Simulation summary

According to r2SCAN, Ba1 C4 O4 (#140) has a lattice thermal conductivity along a at 300 K by the Boltzmann equation in r2SCAN of 3.05 W/(m K), a lattice thermal conductivity along b at 300 K by the Boltzmann equation in r2SCAN of 3.05 W/(m K), a lattice thermal conductivity along c at 300 K by the Boltzmann equation in r2SCAN of 4.49 W/(m K), a free path beyond which half of the heat is carried at 300 K by the Boltzmann equation in r2SCAN of 36.4 nm, a mean lattice thermal conductivity with one isotope of each element at 300 K by the Boltzmann equation in r2SCAN of 3.54 W/(m K) and a share of the heat-carrying phonons' scattering that is by four-phonon collisions at 300 K by the Boltzmann equation in r2SCAN of 13.5 %.
According to r2SCAN, O5 Pb2 Te1 (#15) has a lattice thermal conductivity along a at 300 K by the Boltzmann equation in r2SCAN of 1.25 W/(m K), a lattice thermal conductivity along b at 300 K by the Boltzmann equation in r2SCAN of 1.25 W/(m K), a lattice thermal conductivity along c at 300 K by the Boltzmann equation in r2SCAN of 1.93 W/(m K), a free path beyond which half of the heat is carried at 300 K by the Boltzmann equation in r2SCAN of 3.1 nm, a mean lattice thermal conductivity with one isotope of each element at 300 K by the Boltzmann equation in r2SCAN of 1.41 W/(m K) and a share of the heat-carrying phonons' scattering that is by four-phonon collisions at 300 K by the Boltzmann equation in r2SCAN of 16.2 %.
At the r²SCAN+rVV10 level, As4 In2 Mg1 Sn1 (#121) shows a lattice thermal conductivity along a at 300 K by the Boltzmann equation in r2SCAN of 12.69 W/(m K), a lattice thermal conductivity along b at 300 K by the Boltzmann equation in r2SCAN of 12.69 W/(m K), a lattice thermal conductivity along c at 300 K by the Boltzmann equation in r2SCAN of 12.55 W/(m K), a free path beyond which half of the heat is carried at 300 K by the Boltzmann equation in r2SCAN of 273.3 nm, a mean lattice thermal conductivity with one isotope of each element at 300 K by the Boltzmann equation in r2SCAN of 12.74 W/(m K) and a share of the heat-carrying phonons' scattering that is by four-phonon collisions at 300 K by the Boltzmann equation in r2SCAN of 13.6 %.
At the r2SCAN level, Ba1 Ge3 O4 (#190) shows a lattice thermal conductivity along a at 300 K by the Boltzmann equation in r2SCAN of 2.82 W/(m K), a lattice thermal conductivity along b at 300 K by the Boltzmann equation in r2SCAN of 2.82 W/(m K), a lattice thermal conductivity along c at 300 K by the Boltzmann equation in r2SCAN of 12.98 W/(m K), a free path beyond which half of the heat is carried at 300 K by the Boltzmann equation in r2SCAN of 67.2 nm, a mean lattice thermal conductivity with one isotope of each element at 300 K by the Boltzmann equation in r2SCAN of 6.28 W/(m K) and a share of the heat-carrying phonons' scattering that is by four-phonon collisions at 300 K by the Boltzmann equation in r2SCAN of 4.9 %.
At the r2SCAN level, langasite-type Sr₃Ga₃TaSi₂O₁₄ shows a lattice thermal conductivity along a at 300 K by the Boltzmann equation in r2SCAN of 1.44 W/(m K), a lattice thermal conductivity along b at 300 K by the Boltzmann equation in r2SCAN of 1.44 W/(m K), a lattice thermal conductivity along c at 300 K by the Boltzmann equation in r2SCAN of 2.39 W/(m K), a free path beyond which half of the heat is carried at 300 K by the Boltzmann equation in r2SCAN of 13.5 nm, a mean lattice thermal conductivity with one isotope of each element at 300 K by the Boltzmann equation in r2SCAN of 1.77 W/(m K) and a share of the heat-carrying phonons' scattering that is by four-phonon collisions at 300 K by the Boltzmann equation in r2SCAN of 12.1 %.
According to r2SCAN, Ag1 Li1 O1 (#139) has a lattice thermal conductivity along a at 300 K by the Boltzmann equation in r2SCAN of 5.15 W/(m K), a lattice thermal conductivity along b at 300 K by the Boltzmann equation in r2SCAN of 5.15 W/(m K), a lattice thermal conductivity along c at 300 K by the Boltzmann equation in r2SCAN of 7.27 W/(m K), a free path beyond which half of the heat is carried at 300 K by the Boltzmann equation in r2SCAN of 43.7 nm, a mean lattice thermal conductivity with one isotope of each element at 300 K by the Boltzmann equation in r2SCAN of 5.90 W/(m K) and a share of the heat-carrying phonons' scattering that is by four-phonon collisions at 300 K by the Boltzmann equation in r2SCAN of 14.8 %.
At the r²SCAN+rVV10 level, In2 S3 (#167) shows a lattice thermal conductivity along a at 300 K by the Boltzmann equation in r2SCAN of 3.79 W/(m K), a lattice thermal conductivity along b at 300 K by the Boltzmann equation in r2SCAN of 3.79 W/(m K), a lattice thermal conductivity along c at 300 K by the Boltzmann equation in r2SCAN of 4.73 W/(m K), a free path beyond which half of the heat is carried at 300 K by the Boltzmann equation in r2SCAN of 68.2 nm, a mean lattice thermal conductivity with one isotope of each element at 300 K by the Boltzmann equation in r2SCAN of 4.11 W/(m K) and a share of the heat-carrying phonons' scattering that is by four-phonon collisions at 300 K by the Boltzmann equation in r2SCAN of 7.6 %.
According to r2SCAN, Ca6 Hf1 O8 (#225) has a lattice thermal conductivity along a at 300 K by the Boltzmann equation in r2SCAN of 7.54 W/(m K), a lattice thermal conductivity along b at 300 K by the Boltzmann equation in r2SCAN of 7.54 W/(m K), a lattice thermal conductivity along c at 300 K by the Boltzmann equation in r2SCAN of 7.54 W/(m K), a free path beyond which half of the heat is carried at 300 K by the Boltzmann equation in r2SCAN of 52.7 nm, a mean lattice thermal conductivity with one isotope of each element at 300 K by the Boltzmann equation in r2SCAN of 7.60 W/(m K) and a share of the heat-carrying phonons' scattering that is by four-phonon collisions at 300 K by the Boltzmann equation in r2SCAN of 4.0 %.
According to r2SCAN, O4 Sn1 Sr2 (#74) has a lattice thermal conductivity along a at 300 K by the Boltzmann equation in r2SCAN of 5.63 W/(m K), a lattice thermal conductivity along b at 300 K by the Boltzmann equation in r2SCAN of 4.46 W/(m K), a lattice thermal conductivity along c at 300 K by the Boltzmann equation in r2SCAN of 4.59 W/(m K), a free path beyond which half of the heat is carried at 300 K by the Boltzmann equation in r2SCAN of 62.5 nm, a mean lattice thermal conductivity with one isotope of each element at 300 K by the Boltzmann equation in r2SCAN of 4.92 W/(m K) and a share of the heat-carrying phonons' scattering that is by four-phonon collisions at 300 K by the Boltzmann equation in r2SCAN of 4.2 %.
At the r2SCAN level, Cu2 Ge1 S3 Te1 Zn1 (#8) shows a lattice thermal conductivity along a at 300 K by the Boltzmann equation in r2SCAN of 7.53 W/(m K), a lattice thermal conductivity along b at 300 K by the Boltzmann equation in r2SCAN of 6.05 W/(m K), a lattice thermal conductivity along c at 300 K by the Boltzmann equation in r2SCAN of 6.86 W/(m K), a free path beyond which half of the heat is carried at 300 K by the Boltzmann equation in r2SCAN of 131.6 nm, a mean lattice thermal conductivity with one isotope of each element at 300 K by the Boltzmann equation in r2SCAN of 6.79 W/(m K) and a share of the heat-carrying phonons' scattering that is by four-phonon collisions at 300 K by the Boltzmann equation in r2SCAN of 13.5 %.
At the r²SCAN+rVV10 level, 2H-WS2 (P63/mmc) shows a lattice thermal conductivity along a at 300 K by the Boltzmann equation in r2SCAN of 200.30 W/(m K), a lattice thermal conductivity along b at 300 K by the Boltzmann equation in r2SCAN of 200.30 W/(m K), a lattice thermal conductivity along c at 300 K by the Boltzmann equation in r2SCAN of 3.87 W/(m K), a free path beyond which half of the heat is carried at 300 K by the Boltzmann equation in r2SCAN of 370.2 nm, a mean lattice thermal conductivity with one isotope of each element at 300 K by the Boltzmann equation in r2SCAN of 183.87 W/(m K) and a share of the heat-carrying phonons' scattering that is by four-phonon collisions at 300 K by the Boltzmann equation in r2SCAN of 4.8 %. Experimentally, WS2 (P63/mmc) has a thermal conductivity of 124 W/(m K) (in the basal plane, 295 K) and a thermal conductivity of 2.9 W/(m K) (along c, 295 K, frequency-domain thermoreflectance).
At the r²SCAN+rVV10 level, Pb1 S2 (#164) shows a lattice thermal conductivity along a at 300 K by the Boltzmann equation in r2SCAN of 5.51 W/(m K), a lattice thermal conductivity along b at 300 K by the Boltzmann equation in r2SCAN of 5.51 W/(m K), a lattice thermal conductivity along c at 300 K by the Boltzmann equation in r2SCAN of 1.26 W/(m K), a free path beyond which half of the heat is carried at 300 K by the Boltzmann equation in r2SCAN of 22.8 nm, a mean lattice thermal conductivity with one isotope of each element at 300 K by the Boltzmann equation in r2SCAN of 4.10 W/(m K) and a share of the heat-carrying phonons' scattering that is by four-phonon collisions at 300 K by the Boltzmann equation in r2SCAN of 6.9 %.
At the r2SCAN level, Cu2 Ga2 S3 Te1 (#5) shows a lattice thermal conductivity along a at 300 K by the Boltzmann equation in r2SCAN of 8.46 W/(m K), a lattice thermal conductivity along b at 300 K by the Boltzmann equation in r2SCAN of 6.90 W/(m K), a lattice thermal conductivity along c at 300 K by the Boltzmann equation in r2SCAN of 8.17 W/(m K), a free path beyond which half of the heat is carried at 300 K by the Boltzmann equation in r2SCAN of 187.1 nm, a mean lattice thermal conductivity with one isotope of each element at 300 K by the Boltzmann equation in r2SCAN of 7.95 W/(m K) and a share of the heat-carrying phonons' scattering that is by four-phonon collisions at 300 K by the Boltzmann equation in r2SCAN of 11.9 %.
At the r2SCAN level, Ga1 O6 Sr2 Ta1 (#87) shows a lattice thermal conductivity along a at 300 K by the Boltzmann equation in r2SCAN of 4.20 W/(m K), a lattice thermal conductivity along b at 300 K by the Boltzmann equation in r2SCAN of 4.20 W/(m K), a lattice thermal conductivity along c at 300 K by the Boltzmann equation in r2SCAN of 5.16 W/(m K), a free path beyond which half of the heat is carried at 300 K by the Boltzmann equation in r2SCAN of 3.4 nm, a mean lattice thermal conductivity with one isotope of each element at 300 K by the Boltzmann equation in r2SCAN of 4.53 W/(m K) and a share of the heat-carrying phonons' scattering that is by four-phonon collisions at 300 K by the Boltzmann equation in r2SCAN of 15.5 %.
According to r2SCAN, rock-salt CaO (#225) has a lattice thermal conductivity along a at 300 K by the Boltzmann equation in r2SCAN of 28.29 W/(m K), a lattice thermal conductivity along b at 300 K by the Boltzmann equation in r2SCAN of 28.29 W/(m K), a lattice thermal conductivity along c at 300 K by the Boltzmann equation in r2SCAN of 28.29 W/(m K), a free path beyond which half of the heat is carried at 300 K by the Boltzmann equation in r2SCAN of 33.5 nm, a mean lattice thermal conductivity with one isotope of each element at 300 K by the Boltzmann equation in r2SCAN of 29.50 W/(m K) and a share of the heat-carrying phonons' scattering that is by four-phonon collisions at 300 K by the Boltzmann equation in r2SCAN of 10.0 %. Measurements on it find a thermal conductivity of 14 W/(m K) (ceramic, pore-free).
According to r2SCAN, Al1 Cu2 Ga1 Se4 (#82) has a lattice thermal conductivity along a at 300 K by the Boltzmann equation in r2SCAN of 6.78 W/(m K), a lattice thermal conductivity along b at 300 K by the Boltzmann equation in r2SCAN of 6.78 W/(m K), a lattice thermal conductivity along c at 300 K by the Boltzmann equation in r2SCAN of 6.85 W/(m K), a free path beyond which half of the heat is carried at 300 K by the Boltzmann equation in r2SCAN of 238.1 nm, a mean lattice thermal conductivity with one isotope of each element at 300 K by the Boltzmann equation in r2SCAN of 6.85 W/(m K) and a share of the heat-carrying phonons' scattering that is by four-phonon collisions at 300 K by the Boltzmann equation in r2SCAN of 14.3 %.
According to r2SCAN, As2 Ca1 O6 (#162) has a lattice thermal conductivity along a at 300 K by the Boltzmann equation in r2SCAN of 21.76 W/(m K), a lattice thermal conductivity along b at 300 K by the Boltzmann equation in r2SCAN of 21.76 W/(m K), a lattice thermal conductivity along c at 300 K by the Boltzmann equation in r2SCAN of 7.81 W/(m K), a free path beyond which half of the heat is carried at 300 K by the Boltzmann equation in r2SCAN of 34.9 nm, a mean lattice thermal conductivity with one isotope of each element at 300 K by the Boltzmann equation in r2SCAN of 17.26 W/(m K) and a share of the heat-carrying phonons' scattering that is by four-phonon collisions at 300 K by the Boltzmann equation in r2SCAN of 3.4 %.
According to r2SCAN, Be1 Cd1 S2 (#122) has a lattice thermal conductivity along a at 300 K by the Boltzmann equation in r2SCAN of 9.76 W/(m K), a lattice thermal conductivity along b at 300 K by the Boltzmann equation in r2SCAN of 9.76 W/(m K), a lattice thermal conductivity along c at 300 K by the Boltzmann equation in r2SCAN of 7.29 W/(m K), a free path beyond which half of the heat is carried at 300 K by the Boltzmann equation in r2SCAN of 208.4 nm, a mean lattice thermal conductivity with one isotope of each element at 300 K by the Boltzmann equation in r2SCAN of 9.20 W/(m K) and a share of the heat-carrying phonons' scattering that is by four-phonon collisions at 300 K by the Boltzmann equation in r2SCAN of 9.3 %.
At the r2SCAN level, KHgSbS3 (C2/c) shows a lattice thermal conductivity along a at 300 K by the Boltzmann equation in r2SCAN of 0.64 W/(m K), a lattice thermal conductivity along b at 300 K by the Boltzmann equation in r2SCAN of 0.65 W/(m K), a lattice thermal conductivity along c at 300 K by the Boltzmann equation in r2SCAN of 0.32 W/(m K), a free path beyond which half of the heat is carried at 300 K by the Boltzmann equation in r2SCAN of 11.1 nm, a mean lattice thermal conductivity with one isotope of each element at 300 K by the Boltzmann equation in r2SCAN of 0.53 W/(m K) and a share of the heat-carrying phonons' scattering that is by four-phonon collisions at 300 K by the Boltzmann equation in r2SCAN of 19.8 %.
At the r2SCAN level, ordered Mg₀.₇₅Cd₀.₂₅S (#215) shows a lattice thermal conductivity along a at 300 K by the Boltzmann equation in r2SCAN of 12.88 W/(m K), a lattice thermal conductivity along b at 300 K by the Boltzmann equation in r2SCAN of 12.88 W/(m K), a lattice thermal conductivity along c at 300 K by the Boltzmann equation in r2SCAN of 12.88 W/(m K), a free path beyond which half of the heat is carried at 300 K by the Boltzmann equation in r2SCAN of 94.1 nm, a mean lattice thermal conductivity with one isotope of each element at 300 K by the Boltzmann equation in r2SCAN of 13.31 W/(m K) and a share of the heat-carrying phonons' scattering that is by four-phonon collisions at 300 K by the Boltzmann equation in r2SCAN of 10.4 %.
At the r²SCAN+rVV10 level, Al1 As1 Se1 Zn1 (#160) shows a lattice thermal conductivity along a at 300 K by the Boltzmann equation in r2SCAN of 20.42 W/(m K), a lattice thermal conductivity along b at 300 K by the Boltzmann equation in r2SCAN of 20.42 W/(m K), a lattice thermal conductivity along c at 300 K by the Boltzmann equation in r2SCAN of 16.88 W/(m K), a free path beyond which half of the heat is carried at 300 K by the Boltzmann equation in r2SCAN of 91.7 nm, a mean lattice thermal conductivity with one isotope of each element at 300 K by the Boltzmann equation in r2SCAN of 20.15 W/(m K) and a share of the heat-carrying phonons' scattering that is by four-phonon collisions at 300 K by the Boltzmann equation in r2SCAN of 13.0 %.
According to r2SCAN, K2 Mn1 Se2 (#72) (remark: without scattering by spins) has a lattice thermal conductivity along a at 300 K by the Boltzmann equation in r2SCAN of 1.09 W/(m K), a lattice thermal conductivity along b at 300 K by the Boltzmann equation in r2SCAN of 0.76 W/(m K), a lattice thermal conductivity along c at 300 K by the Boltzmann equation in r2SCAN of 1.74 W/(m K), a mean lattice thermal conductivity with one isotope of each element at 300 K by the Boltzmann equation in r2SCAN of 1.20 W/(m K) and a lattice thermal conductivity in its best direction at 300 K by the Boltzmann equation in r2SCAN of 1.74 W/(m K).
According to r2SCAN, Fe1 Mn3 S6 (#148) (remark: without scattering by electrons or spins; metallic, and in good metals electrons carry most of the heat; the lattice part leaves out scattering by electrons, so may be too high) has a lattice thermal conductivity along a at 300 K by the Boltzmann equation in r2SCAN of 2.36 W/(m K), a lattice thermal conductivity along b at 300 K by the Boltzmann equation in r2SCAN of 2.36 W/(m K), a lattice thermal conductivity along c at 300 K by the Boltzmann equation in r2SCAN of 1.63 W/(m K), a mean lattice thermal conductivity with one isotope of each element at 300 K by the Boltzmann equation in r2SCAN of 2.12 W/(m K) and a lattice thermal conductivity in its best direction at 300 K by the Boltzmann equation in r2SCAN of 2.36 W/(m K).
According to r2SCAN, As2 O6 Sr1 (#193) has a lattice thermal conductivity along a at 300 K by the Boltzmann equation in r2SCAN of 18.85 W/(m K), a lattice thermal conductivity along b at 300 K by the Boltzmann equation in r2SCAN of 18.85 W/(m K), a lattice thermal conductivity along c at 300 K by the Boltzmann equation in r2SCAN of 8.18 W/(m K), a free path beyond which half of the heat is carried at 300 K by the Boltzmann equation in r2SCAN of 41.0 nm, a mean lattice thermal conductivity with one isotope of each element at 300 K by the Boltzmann equation in r2SCAN of 15.35 W/(m K) and a share of the heat-carrying phonons' scattering that is by four-phonon collisions at 300 K by the Boltzmann equation in r2SCAN of 2.6 %.
According to r2SCAN, Ca3 Na1 O6 Ru1 (#167) (remark: without scattering by spins) has a lattice thermal conductivity along a at 300 K by the Boltzmann equation in r2SCAN of 4.33 W/(m K), a lattice thermal conductivity along b at 300 K by the Boltzmann equation in r2SCAN of 4.33 W/(m K), a lattice thermal conductivity along c at 300 K by the Boltzmann equation in r2SCAN of 5.47 W/(m K), a mean lattice thermal conductivity with one isotope of each element at 300 K by the Boltzmann equation in r2SCAN of 4.74 W/(m K) and a lattice thermal conductivity in its best direction at 300 K by the Boltzmann equation in r2SCAN of 5.47 W/(m K).
At the r²SCAN+rVV10 level, Be1 Cu2 Ge1 Te4 (#82) shows a lattice thermal conductivity along a at 300 K by the Boltzmann equation in r2SCAN of 13.00 W/(m K), a lattice thermal conductivity along b at 300 K by the Boltzmann equation in r2SCAN of 13.00 W/(m K), a lattice thermal conductivity along c at 300 K by the Boltzmann equation in r2SCAN of 11.99 W/(m K), a free path beyond which half of the heat is carried at 300 K by the Boltzmann equation in r2SCAN of 164.7 nm, a mean lattice thermal conductivity with one isotope of each element at 300 K by the Boltzmann equation in r2SCAN of 13.06 W/(m K) and a share of the heat-carrying phonons' scattering that is by four-phonon collisions at 300 K by the Boltzmann equation in r2SCAN of 13.0 %.
According to r2SCAN, C3 Hf4 Pd1 (#166) (remark: without scattering by electrons; metallic, and in good metals electrons carry most of the heat; the lattice part leaves out scattering by electrons, so may be too high) has a lattice thermal conductivity along a at 300 K by the Boltzmann equation in r2SCAN of 6.56 W/(m K), a lattice thermal conductivity along b at 300 K by the Boltzmann equation in r2SCAN of 6.56 W/(m K), a lattice thermal conductivity along c at 300 K by the Boltzmann equation in r2SCAN of 2.56 W/(m K), a mean lattice thermal conductivity with one isotope of each element at 300 K by the Boltzmann equation in r2SCAN of 5.35 W/(m K) and a lattice thermal conductivity in its best direction at 300 K by the Boltzmann equation in r2SCAN of 6.56 W/(m K).
At the r2SCAN level, high-temperature clinoenstatite (MgSiO3) (C2/c) shows a lattice thermal conductivity along a at 300 K by the Boltzmann equation in r2SCAN of 6.87 W/(m K), a lattice thermal conductivity along b at 300 K by the Boltzmann equation in r2SCAN of 6.16 W/(m K), a lattice thermal conductivity along c at 300 K by the Boltzmann equation in r2SCAN of 11.79 W/(m K), a free path beyond which half of the heat is carried at 300 K by the Boltzmann equation in r2SCAN of 33.2 nm, a mean lattice thermal conductivity with one isotope of each element at 300 K by the Boltzmann equation in r2SCAN of 8.43 W/(m K) and a share of the heat-carrying phonons' scattering that is by four-phonon collisions at 300 K by the Boltzmann equation in r2SCAN of 7.5 %. Measurements on MgSiO3 (enstatite, Pbca) find a thermal conductivity of 4.34 W/(m K) (293 K) and a thermal conductivity of 4.5 W/(m K) (298 K, average of literature measurements, mostly 20-35 C).
According to r²SCAN+rVV10, AgCd2GaS4 (Pmn21) has a lattice thermal conductivity along a at 300 K by the Boltzmann equation in r2SCAN of 1.80 W/(m K), a lattice thermal conductivity along b at 300 K by the Boltzmann equation in r2SCAN of 1.62 W/(m K), a lattice thermal conductivity along c at 300 K by the Boltzmann equation in r2SCAN of 1.89 W/(m K), a free path beyond which half of the heat is carried at 300 K by the Boltzmann equation in r2SCAN of 64.9 nm, a mean lattice thermal conductivity with one isotope of each element at 300 K by the Boltzmann equation in r2SCAN of 1.78 W/(m K) and a share of the heat-carrying phonons' scattering that is by four-phonon collisions at 300 K by the Boltzmann equation in r2SCAN of 26.8 %.
At the r2SCAN level, wurtzite MgTe (#186) shows a lattice thermal conductivity along a at 300 K by the Boltzmann equation in r2SCAN of 15.07 W/(m K), a lattice thermal conductivity along b at 300 K by the Boltzmann equation in r2SCAN of 15.07 W/(m K), a lattice thermal conductivity along c at 300 K by the Boltzmann equation in r2SCAN of 18.24 W/(m K), a free path beyond which half of the heat is carried at 300 K by the Boltzmann equation in r2SCAN of 112.5 nm, a mean lattice thermal conductivity with one isotope of each element at 300 K by the Boltzmann equation in r2SCAN of 17.00 W/(m K) and a share of the heat-carrying phonons' scattering that is by four-phonon collisions at 300 K by the Boltzmann equation in r2SCAN of 21.0 %.
According to r²SCAN+rVV10, PbLu2Te4 (P2/m) has a lattice thermal conductivity along a at 300 K by the Boltzmann equation in r2SCAN of 1.49 W/(m K), a lattice thermal conductivity along b at 300 K by the Boltzmann equation in r2SCAN of 1.90 W/(m K), a lattice thermal conductivity along c at 300 K by the Boltzmann equation in r2SCAN of 1.29 W/(m K), a free path beyond which half of the heat is carried at 300 K by the Boltzmann equation in r2SCAN of 20.4 nm, a mean lattice thermal conductivity with one isotope of each element at 300 K by the Boltzmann equation in r2SCAN of 1.52 W/(m K) and a share of the heat-carrying phonons' scattering that is by four-phonon collisions at 300 K by the Boltzmann equation in r2SCAN of 9.6 %.
According to r²SCAN+rVV10, Ag1 Al1 Mg2 Se4 (#121) has a lattice thermal conductivity along a at 300 K by the Boltzmann equation in r2SCAN of 2.66 W/(m K), a lattice thermal conductivity along b at 300 K by the Boltzmann equation in r2SCAN of 2.66 W/(m K), a lattice thermal conductivity along c at 300 K by the Boltzmann equation in r2SCAN of 2.50 W/(m K), a free path beyond which half of the heat is carried at 300 K by the Boltzmann equation in r2SCAN of 66.9 nm, a mean lattice thermal conductivity with one isotope of each element at 300 K by the Boltzmann equation in r2SCAN of 2.64 W/(m K) and a share of the heat-carrying phonons' scattering that is by four-phonon collisions at 300 K by the Boltzmann equation in r2SCAN of 24.6 %.